[BLYP] ScAl2N3 [P-3m1], (10-10) surface, 9.1 Å film: conduction band minimum below the vacuum level = 2.38 eV
[DFT-PBE] Hf3CN2 [P-3m1]: C33 = 454.9 GPa, C44 = 190.5 GPa
[optB88-vdW] GeSi2N4(010) surface [P2_1/m], d_slab = 5.9 Å: valence band maximum below the vacuum level = 6.29 eV
[HSE06@PBE] SnGeO4 [P21212], (010) surface, 7.7 Å film: computed minimum direct energy gap = 2.844 eV
[DFT-PBEsol] TaVRu2(110) surface [P4/mmm], d_slab = 4.1 Å: density of states N(E) averaged over approximately E_F ± 0.2 eV = 1.265 states/eV per atom
[SCAN] SnSi2 [I4/mmm], (110) surface, 9.4 Å film (remark: doubtful: the k-mesh, or the interpolation on it, may be too coarse): density of states N(E) averaged over approximately E_F ± 0.2 eV = 0.422 states/eV per atom
[DFT-PBEsol] hexagonal indium mononitride(10-10) surface, d_slab = 12.3 Å: valence band maximum below the vacuum level = 5.19 eV
[DFT-HSE06] Cs2MnH3F3 [Fmm2] (remark: doubtful: it includes the strain energy of another functional's geometry): energy of mixing ΔE_mix (reference states: Cs2MnF6 and Cs2MnH6, both in space group Fm-3m) = -31.98 meV atom⁻¹
[DFT-PBEsol] Fe4Ni, film with its surfaces parallel to the (001) planes, ca. 7 Å thick, outermost iron exchanged for tungsten: computed band-gap energy = 0.00 eV
[DFT-r2SCAN] TaNi3 [Pmmn], (001) surface, 13.5 Å film: WF = 4.44 eV
[DFT-PBE] Zr2NbMoC4 [P-1]: unit-cell parameter a = 3.212 angstrom, lattice constant b = 5.566 angstrom, unit-cell parameter c = 5.597 angstrom
[DFT-PBEsol] TaNbC2 [P-6m2], neutral Nb vacancy, 36-atom cell: density of states N(E) averaged over approximately E_F ± 0.4 eV = 0.590 states/eV per atom
[PBE0@PBE] Li5Cl4Br [I4/mmm], neutral Br-on-Cl antisite (site 2 of 2), 50-atom cell: computed widest band gap in the vicinity of the Fermi level = 7.869 eV, computed HOMO-LUMO gap = 7.869 eV
[DFT-r2SCAN] α-cadmium diphosphide, neutral v_P center (site 1 of 2), 24 atoms/cell: net spin magnetisation per cell = 0.999 μ_B, maximum atom-resolved spin moment = 0.217 μ_B
[DFT-PBEsol] AISe(100) surface [P4/nmm], d_slab = 7.9 Å: average distance from each atom to its closest neighbor = 2.561 angstrom, z_max − z_min of the slab's atomic positions = 9.084 angstrom, shortest interatomic distance = 2.501 angstrom
[SevenNet-0 (machine-learned potential)] GeBi4Te7 [P-3m1], I_Te center (site 2 of 4), 1 of 21 replaced (remark: doubtful: it includes the strain energy of another functional's geometry): ΔE_sub = -0.39 eV
[HSE06@PBE] lithium metagermanate(110) surface [Cmc2_1], d_slab = 14.3 Å: computed band-gap energy = 5.22 eV; vs measured: bulk Li2GeO3 (Cmc21): optical gap = 6.0 eV
[DFT-PBEsol] NaLiAl2O4 [C222_1]: average distance between Na and its 4 nearest neighbours = 2.270 angstrom
[DFT-PBEsol] CaScPt4 [F-43m], neutral Pt_Sc center, 24 atoms/cell: average displacement of first-nearest-neighbor atoms away from the defect site = -0.022 angstrom, maximum host-atom displacement Δr_max = 0.183 angstrom
[MACE-MPA-0+D3(BJ) (machine-learned potential)] KLiNb2O6 [R3]: C11 = 123.7 GPa, C12 = 20.72 GPa, C13 = 34.53 GPa, C33 = 183.7 GPa, C44 = -12.67 GPa, highest Gamma-point phonon wavenumber of the calculated cell = 879.9 cm^-1
[PET-OMAD-S (machine-learned potential)] InGaSb2 [P3m1]: C44 = 18.91 GPa, Hill-averaged Poisson ratio = 0.290, polycrystalline longitudinal elastic wave velocity v_l = 3.577 km/s, polycrystalline shear wave velocity = 1.945 km/s, θ_D from the mean sound velocity = 204.5 K
[DFT (LDA)] Fe3Pt, (111) film, about 11 Å thick, with Ru for the outermost Fe: computed band-gap energy = 0.00 eV
[DFT-r2SCAN] alpha-GeTe [R3m], neutral Ge vacancy, 32-atom cell, Te-rich: defect formation enthalpy ΔH_f = 0.57 eV
[rev-vdW-DF2] In2ClBr [Amm2], nanosheet, layer count 1: CBM effective mass = 0.34 m₀
[PW91] ReCoP(010) surface [Pnma], d_slab = 3.8 Å: WF = 4.28 eV
[DFT (LDA)] Ga3AlO6 [R3]: computed widest band gap in the vicinity of the Fermi level = 2.884 eV, computed HOMO-LUMO gap = 2.884 eV; vs measured: Al0.5Ga1.5O3 (alloy, monoclinic beta, C2/m): band gap = 5.15 eV (film, XPS energy loss onset)
[PET-OMat-S (machine-learned potential)] NaCl-type tin antimonide, In_Sb center, 1 of 16 replaced: ΔE_sub = 0.30 eV
[DFT-PBEsol] osmium monosilicide [R3], Ir_Os center (site 2 of 2), doped with 6.25% iridium and biaxially strained by +1% in the (111) plane: computed widest band gap in the vicinity of the Fermi level = 0.367 eV, computed HOMO-LUMO gap = 0.000 eV; vs measured: undoped OsSi (cubic FeSi type, P213): band gap = 0.34 eV (300 K)
[DFT-PBE] tantalum(V) oxide [Cmmm], P_O center (site 3 of 3), doped with 20% phosphorus: net spin magnetisation per cell = 1 μ_B, maximum atom-resolved spin moment = 0.449 μ_B
[DFT-PBEsol] ZrPtSi2(100) surface [Pmn2_1], d_slab = 8.1 Å: WF = 4.19 eV
[r²SCAN+D3(BJ)-ATM] W3MoS7Se [P3m1], neutral v_S center (site 4 of 7), 48 atoms per supercell, pure elements as reference (remark: doubtful: it includes the strain energy of another functional's geometry): defect formation enthalpy ΔH_f = 3.49 eV
[SevenNet-0 (machine-learned potential)] InBi2GaO6 [R3]: G_Hill = 37.51 GPa, Hill Young's modulus E_H = 99.48 GPa, C11 = 184.6 GPa, C12 = 112.1 GPa, C13 = 47.33 GPa, C33 = 121.5 GPa